Simulation summary

We ran HSE06 on SrCa₄O₅ [C2/m, #12] and found that its calculated direct gap Eg^dir is 5.48 eV, its calculated band gap in the presence of spin-orbit coupling is 5.15 eV, its mass per unit volume is 3.76 g/cm³ and its signed distance to the hull of all other phases (positive above) is 19 meV atom⁻¹. We ran HSE06 on γ-tellurium dioxide and found that its calculated direct gap Eg^dir is 4.47 eV. In the lab, TeO2 (alpha-TeO2 (paratellurite), P41212) shows a smallest direct gap of 3.79 eV (powder, diffuse reflectance spectroscopy). When Bi4Te3Se3 [R3m] is calculated with HSE06, the calculated direct gap Eg^dir is 0.68 eV and the calculated band gap in the presence of spin-orbit coupling is 0.11 eV. When Lu₂Mo₃O₁₂ (lutetium molybdate) [Pbcn, #60] is calculated with HSE06, the calculated direct gap Eg^dir is 5.55 eV.